DFT results

* Ga3As2Bi [P1], Zn substituting for Ga (site 5 of 6), 1 in 12: PBE a 4.131 Å, unit-cell edge length b 7.434 Å, c 11.19 Å, mean distance between the dopant and its 4 nearest neighbours 2.572 Å, change in average atomic volume -0.702 %
* GeN$_{8}$Si$_{5}$ [Pm], $\mathrm{Si_{i}}$ (q = 0), 28-atom cell, from the pure elements: RPBE (remark: doubtful: it includes the strain energy of another functional's geometry) defect formation enthalpy ΔH$_{f}$ 6.32 eV
* BiSSb$_{3}$Se$_{5}$ [Pm]: PBEsol0 calculated band gap 1.01 eV
* (110) CHf$_{3}$N$_{3}$Ti surface [P4mm], 9.0 Å film: PET-OMAD-S (machine-learned potential) specific surface energy 1.49 J/m²
* (100) B$_{2}$Ru surface [Pmmn], 5.7 Å film: PW91 calculated band gap 0.00 eV [experiment: bulk B2Ru (orthorhombic layered, puckered boron honeycomb, Pmmn): band gap 0 eV (metallic, no gap)]
* GeSi$_{6}$ [Cm]: r2SCAN a 6.699 Å, unit-cell edge length b 3.867 Å, c 22.21 Å
* W2Mo2S7Se [Pm], neutral Se-on-S antisite (site 6 of 7), 24-atom cell, from the pure elements: PET-OMat-S+D3(BJ) (machine-learned potential) defect formation enthalpy ΔH$_{f}$ 0.55 eV
* CoPtNi [I4mm], (110) surface, 5.6 Å film: PBEsol net magnetic moment μ 1.02 μ_B/atom
* 1T-PtSe$_{2}$, free-standing 2D crystal, 1 layer: MS2 EA 4.32 eV
* BiO$_{6}$Sc$_{3}$ [R3]: PBEsol ε(0) 28.1
* AlAs$_{4}$In$_{3}$ [P$\bar{4}$3m]: PET-OMAD-S (machine-learned potential) Hill-averaged shear modulus G$_{H}$ 26.70 GPa, Hill Young's modulus E$_{H}$ 69.28 GPa, enthalpy of mixing ΔH$_{mix}$ from the F$\bar{4}$3m end members InAs and AlAs 8.077 meV atom⁻¹, ν$_{H}$ 0.297, calculated Vickers hardness (empirical relation) 4.032 GPa, longitudinal wave speed c$_{L}$ in a polycrystal 4.221 km/s
* Zr2Ir [I4/mcm], (101) surface, 6.4 Å film: LDA E$_{vac}$ − E$_{F}$ 3.59 eV
* ZnSiO3 [C2/m], neutral Zn vacancy, 30-atom cell: PBEsol (remark: doubtful: the moment doesn't fit the electron count, so bands are partly filled on this k-mesh) total spin moment per cell 1.382 Bohr magnetons, maximum atom-resolved spin moment 0.157 Bohr magnetons
* cubic La$_{2}$O$_{3}$: PBE enthalpy of formation -3.47 eV atom⁻¹ [experiment: La2O3 (P-3m1): formation enthalpy -1794.1 kJ/mol (298 K)]
* SSe$_{5}$Sn$_{3}$ [R3]: HSE06@PBE calculated E$_{g}$ (direct) 1.394 eV [experiment: SSe5Sn3 (alloy, P-3m1): optical gap 1.41 eV (300 K, piezoreflectance)]
* (100) Al$_{3}$AuLa surface [I4mm], 8.8 Å film: PBEsol (remark: doubtful: it includes the strain energy of another functional's geometry) specific surface energy 1.40 J/m²
* cubic SrF2 [Fm-3m]: WC calculated band gap 6.99 eV
* SnO2 [P3121], (0001) surface, 6.3 Å film: HSE06@PBE ionisation energy 9.11 eV [experiment: SnO2 (P42/mnm): ionisation energy 7.9 eV]
* (001) cubic NZr surface, 11.5 Å film: PBE electronic density of states near the Fermi level (within about 0.2 eV) 0.339 states/eV per atom
* (100) CrB-type SiY surface, 4.3 Å film: PBE specific surface energy 1.55 J/m²
* (100) LaNbO$_{8}$Si$_{2}$ surface [I$\bar{4}$m2], 7.0 Å film: PBE0@PBE calculated E$_{g}$ (direct) 5.272 eV
* Ge4SeS3, sheet: r2SCAN EA 3.07 eV
* (100) HfO$_{4}$Sn surface [Cmmm], 13.4 Å film: HSE06@PBE ionisation energy 8.70 eV
* Al$_{2}$As$_{2}$In$_{2}$PSb [Pmm2]: revTPSS enthalpy of formation -0.23 eV atom⁻¹
* Co3Au [Pm-3m]: PBE electronic density of states near the Fermi level (within about 0.4 eV) 1.040 states/eV per atom, electron spin polarization in an energy window around E$_{F}$ -73.29 %, maximum atom-resolved spin moment 1.736 Bohr magnetons
* NbS$_{3}$SeTa [Pm]: r2SCAN (remark: doubtful: it includes the strain energy of another functional's geometry) enthalpy of formation -1.12 eV atom⁻¹
* Hf$_{3}$O$_{8}$Zr [P$\bar{4}$2m], $\mathrm{Y_{Zr}}$, 1 in 4: r2SCAN ΔE$_{sub}$ 2.59 eV
* AlFHfN$_{2}$ [P$\bar{6}$m2], $\mathrm{Zn_{Al}}$, 25% Zn: PBE calculated largest spacing between adjacent energy levels near the Fermi level 1.703 eV, calculated energy gap between occupied and unoccupied states 0.000 eV
* AsF$_{6}$Rb [R$\bar{3}$]: HSE06@PBE calculated largest spacing between adjacent energy levels near the Fermi level 8.238 eV, calculated energy gap between occupied and unoccupied states 8.238 eV
* (110) Al$_{3}$FeNi$_{3}$Zn surface [P4mm], 6.2 Å film: PBE E$_{vac}$ − E$_{F}$ 4.68 eV
* rock salt PbS: WC bulk modulus K 59 GPa [experiment: bulk modulus 58.6 GPa (galena, single crystal, 298 K, adiabatic)]
* MgO$_{2}$Zn [R3m], $\mathrm{V_{O}}$ (q = 0) (next to 3 Mg and 1 Zn), 28-atom cell, from the pure elements: PBE (remark: doubtful: it includes the strain energy of another functional's geometry) defect formation enthalpy ΔH$_{f}$ 5.29 eV